Calculated properties

compound; space group; case; experiment; functional; remark; result
ScRuGe; P-62m, hexagonal; (20-21) facet; -; r2SCAN; -; surface energy γ 1.94 J/m2
MoCr5; Cmmm, orthorhombic; -; -; r2SCAN; -; "intermediate-to-maximum principal plasma frequency ratio 0.95; integrated solar absorptance A_sol of an optically flat surface 45 %; luminous transmittance in daylight (200 nm film) 0.00 %; localized surface plasmon resonance quality factor −ε1/ε2 at 555 nm 0.00; optical reflectivity at a wavelength of 555 nm 57 %; polarised reflectance contrast ΔR at 555 nm 3 points"
Sr2MnTiO6; Fm-3m, cubic; -; -; r2SCAN+U; -; crystal density 5.44 g/cm³
La2MgNiO6; R-3; temperature: 300, mass of: La, mass: 40.0; -; Boltzmann equation in r2SCAN+U, with La's mass set to 40; -; "κl,avg (300 K, BTE, r2SCAN+U, mass of one element modified) 4.03 W/mK; lattice thermal conductivity along the most conductive direction at 300 K from the Boltzmann transport equation (r2SCAN+U, atomic mass of one element changed) 4.55 W/mK; minimum over directions of the lattice thermal conductivity κl at 300 K from r2SCAN+U Boltzmann transport with mass substitution on one element 3.77 W/mK; max/min anisotropy of κ_lat at 300 K from the r2SCAN+U phonon BTE with mass substitution on one element 1.21; directionally averaged lattice thermal conductivity of the isotopically pure crystal at 300 K from the Boltzmann transport equation using r²SCAN+U, with an altered atomic mass for one element 4.05 W/mK; mean relative phonon linewidth at 300 K (BTE, r2SCAN+U, one element's mass changed) 2.40 %"
RuPtBe2; Fm-3m; -; -; r2SCAN+rVV10; -; "shear modulus 119 GPa; Young's modulus E 306 GPa"
half-Heusler HfNiSn; F-43m; -; thermal conductivity = 12 W/(m K) (300 K), thermal conductivity = 6.7 W/(m K) (half-Heusler, 298 K); r2SCAN; -; "phononic thermal conductivity κph parallel to the crystallographic a axis at 300 K from the BTE at the r2SCAN level 19.05 W/mK; b-axis lattice thermal conductivity at 300 K from the Boltzmann transport equation with r2SCAN 19.05 W/mK; r2SCAN BTE lattice thermal conductivity along c at 300 K 19.05 W/mK; κ-weighted median phonon MFP (r2SCAN, BTE, 300 K) 75.4 nm; r2SCAN-BTE orientationally averaged lattice thermal conductivity at 300 K in the isotopically pure limit 19.96 W/mK; τ_4ph⁻¹/τ_tot⁻¹ for heat-carrying modes (r2SCAN-BTE, T = 300 K) 3.5 %"
Ba3Al3Si2; P63/mmc, hexagonal; -; -; r2SCAN; -; "hyperbolic bandwidth 0.00 eV; C*ab 5; CIELAB lightness 75; color coordinate a* 1; color coordinate b* -4; lowest of the three principal plasma energies 2.08 eV"
stannite-type Cu2HgGeS4; -; -; volume = 19.84 Å³/atom (diffraction); r2SCAN; -; V/N 19.9 Å³/atom
A15 Nb3Sb; -; -; volume = 18.24 Å³/atom (diffraction); r2SCAN; -; V/N 18.4 Å³/atom
NaGaGe2O6 pyroxene; -; -; volume = 11.46 Å³/atom (293 K, diffraction); r2SCANh; -; V/N 11.3 Å³/atom
PbTaS2; P-6m2; -; -; r2SCAN; -; E_f -0.94 eV/atom
BaHgS2; Pmc21, orthorhombic; -; -; r2SCAN; -; "phononic thermal conductivity κph parallel to the crystallographic a axis at 300 K from the BTE at the r2SCAN level 1.26 W/mK; b-axis lattice thermal conductivity at 300 K from the Boltzmann transport equation with r2SCAN 0.72 W/mK; r2SCAN BTE lattice thermal conductivity along c at 300 K 0.90 W/mK; κ-weighted median phonon MFP (r2SCAN, BTE, 300 K) 10.7 nm; r2SCAN-BTE orientationally averaged lattice thermal conductivity at 300 K in the isotopically pure limit 0.97 W/mK; τ_4ph⁻¹/τ_tot⁻¹ for heat-carrying modes (r2SCAN-BTE, T = 300 K) 13.0 %"
Mo2GaC MAX phase; -; (10-12) facet; -; r2SCAN; -; workfunction 3.93 eV
Sc2CuSe; Cmcm, orthorhombic; -; -; HSE06; -; "Λ50 at 300 K (phonon BTE, HSE06) 10.8 nm; proportion of heat-carrying phonon scattering due to 4-phonon interactions at 300 K (Peierls-Boltzmann equation, HSE06 hybrid functional) 10.9 %"
SrCaZn; Pnma; -; -; r2SCAN; the magnetic order is undecided; "largest atomic magnetic moment 0.04 Bohr magnetons; Js 0.02 T; absolute value of the spin polarization at EF 11 %"
Ta2CrB2; P4/mbm, tetragonal; -; -; r2SCAN; -; "shear modulus 223 GPa; Young's modulus E 535 GPa"
Pd14GaSn; P4/mmm; -; -; r2SCAN; -; magnetization M 0.00 Bohr magnetons per atom
Sc3Ti5N8; R-3m; -; -; isotropic Eliashberg theory in r2SCAN; -; Tc (isotropic Migdal–Eliashberg) 3.7 K
Sc3Bi2Se; P-3m1; -; -; r2SCAN; -; E_f -1.13 eV/atom
LiCr(PO4)F; P-1; -; -; r2SCAN+rVV10; -; bulk modulus K 101 GPa
YCu2Si2; I4/mmm; (112) surface; -; PBEsol; -; workfunction 4.43 eV
CuFeIrS4; Imma, orthorhombic; -; -; r2SCAN; -; "largest atomic magnetic moment 1.98 Bohr magnetons; Js 0.00 T; absolute value of the spin polarization at EF 0.00 %; energy gain of the FM state over the most stable alternative spin configuration -5 meV per magnetic atom"
SrTa2O6; C2/c, monoclinic; -; -; r2SCAN+rVV10; -; "shear modulus 59 GPa; Young's modulus E 151 GPa"
YPd3S4; Pm-3n, cubic; -; -; r2SCAN, intrinsic part, bands filled at 300 K; -; "SHC for spin along the spin-current direction (r2SCAN) 0 ħ/e S/cm; spin Hall conductivity (r2SCAN) -29 ħ/e S/cm"